According to N12, SnHg₃STe₃ in #25 has a volume of 27.5 Å³/atom.
At the HSE level, Li₄OBr₂ in #139 shows a volume of 15.0 Å³/atom.
According to GGA-PBEsol, Cr₃N in #182 has a volume of 9.9 Å³/atom.
According to GGA-PBEsol, FeRh₂Sn in #139 has a volume of 14.6 Å³/atom.
According to r²SCAN, Zr3BC3 in P4/mmm has a volume of 12.4 Å³/atom.
At the r2SCAN+D3(BJ)-ATM level, 2H-TaS₂ in #194 shows a volume of 19.5 Å³/atom. In experiments on it, the volume is 19.18 Å³/atom (diffraction).
According to r²SCAN, TiVGe in #139 has a volume of 15.0 Å³/atom.
At the r2SCAN+D3(BJ)-ATM level, CaSn₂O₅ in #15 shows a volume of 13.9 Å³/atom.
At the PET-MAD-S 1.6+D3(BJ) (machine-learned potential) level, InAl₄As₄Sb in #44 shows a volume of 24.8 Å³/atom.
According to r²SCAN, rock-salt SrO (-2.4% biaxial strain in the (110) plane) has a volume of 16.7 Å³/atom. Experiment gives unstrained SrO (Fm-3m) a volume of 17.18 Å³/atom (diffraction).
According to PET-OMat-S (machine-learned potential), Sr2AuSb in Fm-3m has a volume of 31.1 Å³/atom.
At the MACE-MPA-0 (machine-learned potential) level, AgPbBr₃ in #6 shows a volume of 38.6 Å³/atom.
According to LDA, ordered Ta₀.₅Nb₀.₅Ni in #123 has a volume of 13.4 Å³/atom.
According to HSE12s, In₃Al₂SbTe₆ in #12 has a volume of 29.9 Å³/atom.
According to MS0, Ga₅AlSb₅As in #156 has a volume of 27.7 Å³/atom.
At the PET-OMAD-S (machine-learned potential) level, Ga₂InNSbAs in #8 shows a volume of 21.4 Å³/atom.
At the rVV10 level, MoS₂ in #166 shows a volume of 18.4 Å³/atom. In the lab, MoS2 (R3m) shows a volume of 17.73 Å³/atom (diffraction).
According to MACE-MPA-0 (machine-learned potential), LaN₂ in #139 has a volume of 14.9 Å³/atom.
At the TM level, TiAl3-type TaPt₃ shows a volume of 15.4 Å³/atom. When TaPt3 (Pmmn) is measured, the volume is 15.39 Å³/atom (diffraction).
At the GGA-PBEsol level, B2 TiRu shows a volume of 14.1 Å³/atom. In the lab, it shows a volume of 14.47 Å³/atom (diffraction).
According to r2SCAN+rVV10, NiCu₂ in #189 has a volume of 11.0 Å³/atom.
At the SCAN+rVV10 level, SiO₂ in #4 (at 4 GPa) shows a volume of 12.6 Å³/atom. Experiment gives SiO2 (P3221) at ambient pressure a volume of 12.56 Å³/atom (diffraction).
According to HSE, Ge₆SiC in #160 (-1% uniaxial strain along [0001]) has a volume of 19.6 Å³/atom.
According to r²SCAN, Sc₂Au₂CuAg in #139 has a volume of 17.5 Å³/atom.